DFT results

rhombohedral magnesium germanium nitride in R-3m, #166 ((10-10) biaxial strain, ε_∥ = -3%, ε_⊥ = 0) was studied in r²SCANh, where its computed smallest direct gap equals 4.688 eV. As measured, MgGeN2 (Pna21) has a band gap of 4.28 eV (film, optical transmittance).

Within DFT (r2SCAN), monoclinic Al2S2Se in Cc, #9 is found to have a formation enthalpy of -1.18 eV atom⁻¹.

tetragonal Mg2PbGeSb4 in I-4, #82 was studied in DFT (PBEsol), where its wavenumber of the lowest-lying optical phonon at the Brillouin zone centre (negative if imaginary) equals 30.47 cm^-1.

Within PET-MAD-S 1.6 (machine-learned potential), cubic ScCu4Cd in F-43m, #216 (-2.4% (110) biaxial strain) is found to have an elastic strain energy of 11.50 meV per atom and an average in-plane stress (tensile positive) of -5.584 GPa.

Within hybrid DFT (HSE06), hexagonal KGaSi in P-6m2, #187 is found to have a computed smallest direct gap of 0.981 eV.

orthorhombic Ta2NiIrPt2Zn2 in C222, #21 (+0.8% (001) biaxial strain) was studied in DFT (PBEsol), where its density of states within about 0.2 eV of the Fermi energy equals 0.613 states/eV per atom, its elastic strain energy equals 2.510 meV per atom and its average in-plane stress (tensile positive) equals 3.410 GPa.

trigonal Li2BaTe2 in P-3m1, #164 was studied in PBE0, where its computed energy gap equals 3.40 eV.

Within rev-vdW-DF2, TaRu5 in Cmmm is found to have a volume of 14.3 A^3/atom.